compound; space group; system; method; remark; result; measured
barium aluminum tantalate (Ba2AlTaO6); P4/mmm; -2% biaxial strain in the (100) plane; PBEsol; doubtful; hole effective mass (harmonic mean over directions) 1.368 m_0; -
cubic perovskite barium titanate; -; -; PBEsol; -; bulk elastic modulus 178 GPa; bulk modulus 200 GPa (cubic perovskite)
tungsten (W); Im-3m; -3% biaxial strain in the (001) plane; rVV10; -; calculated bandgap 0.00 eV; unstrained W (Im-3m): band gap 0 eV (a metal, no gap)
barium lanthanum niobium oxide (Ba2LaNbO6); C2/m; +2% biaxial strain in the (001) plane; RPBE; -; hole effective mass (harmonic mean over directions) 2.109 m_0; -
Ge2Y2Te5; P-3m1; -; rVV10; -; frequency of the lowest Γ-point optical mode (negative values denote imaginary frequencies) -43.86 cm^-1; -
indium palladium germanide (In2Pd3Ge); R-3m; -; PBE; -; average DOS within approximately ±0.2 eV of the Fermi level 0.462 states/eV per atom; -
titanium nickel silicide (Ti2NiSi6); Immm; -; LDA; doubtful: it includes the strain energy of another functional's geometry; formation energy -0.33 eV atom⁻¹; -
copper chromium hafnium selenide (CuCrHfSe4); P2/m; -2% uniaxial strain along [001]; PBEsol; -; "maximum first-shell bond length around copper 2.626 Å; mean transverse strain ε_trans 0.549 %"; -
ordered EuS0.5Te0.5; P4/mmm; -; PBE; -; "lattice parameter a 4.397 Å; lattice parameter c 6.232 Å; density 6.389 g/cm3; average nearest-neighbor distance 3.109 Å"; -
SnCO4; Cc; +2% biaxial strain in the (001) plane; PET-MAD-S 1.6+D3(BJ) (machine-learned potential); -; "strain energy per atom 3.330 meV/atom; mean in-plane stress (negative in compression) 2.196 GPa"; -
silver manganese oxide (Ag6MnO5); Cmcm; -; r2SCAN; -; max. atomic spin moment ms 3.640 Bohr magnetons; -
gallium aluminum arsenide (Ga2AlAs3); Cm; -; MACE-MPA-0 (machine-learned potential); -; "G_VRH 32.59 GPa; Young's modulus (Voigt–Reuss–Hill average) 84.95 GPa; VRH Poisson's ratio 0.303; hardness (Vickers, empirical estimate) 4.921 GPa; polycrystalline longitudinal elastic wave velocity vl 5.022 km/s; polycrystalline transverse sound velocity 2.668 km/s"; -
ordered TiSi0.75Ge0.25; Pmmm; -; PBE; -; calculated bandgap 0.00 eV; -
ZrMn2 Laves phase; -; spins ferromagnetic; PBEsol; -; "average DOS within approximately ±0.4 eV of the Fermi level 1.271 states/eV per atom; spin polarization ratio near the Fermi energy 13.73 %; max. atomic spin moment ms 0.875 Bohr magnetons"; -
In2Ga3BN6; P3m1; -; GFN1-xTB (tight binding); -; cell volume per atom 12.9 Å³ per atom; -
cesium indium oxide (CsInO2); P6_3/mmc; at 4 GPa; GW (G0W0 from PBE); -; calculated bandgap 3.59 eV; -
cobalt (Co); Fm-3m; spins alternating (111) planes; PBEsol; -; "average DOS within approximately ±0.4 eV of the Fermi level 2.166 states/eV per atom; max. atomic spin moment ms 0.000 Bohr magnetons; E − E(FM start) 130.2 meV per Co atom"; Co (cubic close-packed (fcc), nanocrystalline, Fm-3m): ordered moment 1.8 μB (film, 21.6 nm, for Co, 300 K, SQUID magnetometry)
TiHfCN; P4/mmm; -2% biaxial strain in the (001) plane; PBEsol; -; "average DOS within approximately ±0.2 eV of the Fermi level 0.268 states/eV per atom; mean Fermi velocity ⟨vF⟩ 7.165 10⁵ m/s; strain energy per atom 20.66 meV/atom; mean in-plane stress (negative in compression) -16.09 GPa"; -
zirconium titanium tin sulfide (ZrTiSn2S8); P2/m; -; LDA (VWN); -; calculated bandgap 0.00 eV; -
calcium fluoride (CaF2); Pmc2_1; +2.25% shear strain between [100] and [010]; GW (G0W0 from PBE); -; calculated bandgap 10.01 eV; unstrained CaF2 (Fm-3m): band gap 12.6 eV
molybdenum gallium antimonide (Mo6GaSb); Pm-3; -; PET-OMAD-S (machine-learned potential); -; "polycrystalline longitudinal elastic wave velocity vl 6.214 km/s; polycrystalline transverse sound velocity 3.478 km/s; Debye temperature (elastic) 462.3 K"; -
ruthenium iridium tantalum oxide (RuIr2TaO8); Cmm2; -; PBE; -; "density 9.814 g/cm3; average nearest-neighbor distance 1.993 Å; lattice parameter a 6.498 Å; unit-cell edge length b 6.624 Å; lattice parameter c 6.247 Å; average Ta-site bond length (6 nearest neighbors) 1.999 Å"; -
ordered Ge0.625Si0.375; P3m1; -1.6% uniaxial strain along [11-20]; CHGNet 0.3.0 (machine-learned potential); -; cell volume per atom 22.4 Å³ per atom; -
molybdenum rhenium manganese boride (MoReMnB2); Pnnm; -; PBE; -; net magnetic moment μ 0.00 μB/atom; -
B2Al2N3P; Pm; -; PBEsol; -; static k value 12.9; -
intermetallic MgW; Cmmm; -0.75% biaxial strain in the (001) plane; PBEsol; -; cell volume per atom 16.4 Å³ per atom; unstrained MgW (P2/c): volume 32.58 Å³/atom (diffraction)
Cd2SeTe; P3m1; -; Stillinger-Weber (force field); -; cell volume per atom 30.7 Å³ per atom; -
In2NP; P-6m2; -; optB88-vdW; doubtful; average DOS within approximately ±0.2 eV of the Fermi level 0.215 states/eV per atom; -
nitratine (NaNO3); R-3c; -0.75% biaxial strain in the (0001) plane; HSE06@PBE; -; calculated bandgap 5.19 eV; -
K3RbSeTe4; Imm2; -; PBEsol+D3; doubtful; electron effective mass m* 0.99 m_0; -
Hf2NbCN2; Imm2; -; PET-OMAD-S (machine-learned potential); -; frequency of the lowest Γ-point optical mode (negative values denote imaginary frequencies) 127.0 cm^-1; -
intermetallic CoCu2Sn; P-6m2; -; PBEsol; not the ground state; net magnetic moment μ 0.34 μB/atom; -